Computed values

## Pd2MnSn [Fm-3m]
r²SCAN results
V/N: 16.3 Å^3/atom
observed: volume 16.25 Å³/atom (diffraction)

## YbOBr [P4/nmm]
GGA-PBE results
total magnetic moment per atom: 0.33 μB per atom

## KCo2O3 [Cm]
r²SCAN+U+rVV10 results
largest site-resolved magnetic moment: 2.70 μB
magnetization: 0.00 T
energy gain of the FM state over the most stable alternative spin configuration: -125.5 meV per magnetic atom

## CsLiTl2Cl6 [P3m1]
rev-vdW-DF2 results
heat of formation: -1.42 eV/atom

## MgAgSb [C2/m]
r²SCAN results
density ρ: 6.19 g/cm3
energy relative to competing phases: 93 meV per atom
atomization energy per atom: 2.57 eV/atom
DOS at E_F: 0.39 per eV per atom

## Ca5Sb3 [P63/mcm]
r²SCAN+rVV10 results
density ρ: 3.85 g/cm3
energy relative to competing phases: 9 meV per atom
atomization energy per atom: 3.62 eV/atom
DOS at E_F: 0.09 per eV per atom

## Ca7Bi2S10 [R-3m]
r²SCAN+rVV10 results
total magnetic moment per atom: 0.00 μB per atom

## alpha-Sr3(PO4)2 [R-3m]
GGA-PBE results
density ρ: 4.37 g/cm3
energy relative to competing phases: -17 meV per atom
atomization energy per atom: 5.71 eV/atom
observed: density 4.53 g/cm³ (trigonal)

## Rb2LiFe2S4 [C2/m]
r²SCAN results
V/N: 23.6 Å^3/atom

## Pd2PtS6 [P21/c]
GLLB-SC results
calculated E_g,dir − E_g (GLLB-SC): 0.62 eV

## Hf4Ta2N5 [R-3m]
r²SCAN results
shear modulus G: 136.1 GPa
E-modulus: 352 GPa

## wurtzite MgSe [P63mc]
r²SCAN results
heat of formation: -1.47 eV/atom
observed: MgSe (NaCl type (B1), Fm-3m): formation enthalpy -272 kJ/mol (298 K)

## YMgSn [I4/mmm]
r²SCAN results
shear modulus G: 42.4 GPa
E-modulus: 103 GPa

## Li2WTcO6 [Pc]
r²SCAN+U results
V/N: 10.2 Å^3/atom

## GdSbO4 [I41/a]
r²SCAN+rVV10 results
heat of formation: -2.59 eV/atom

## Cr5F13 [C2/m]
r²SCAN+U results
largest site-resolved magnetic moment: 3.00 μB
magnetization: 0.00 T
energy gain of the FM state over the most stable alternative spin configuration: -13 meV per magnetic atom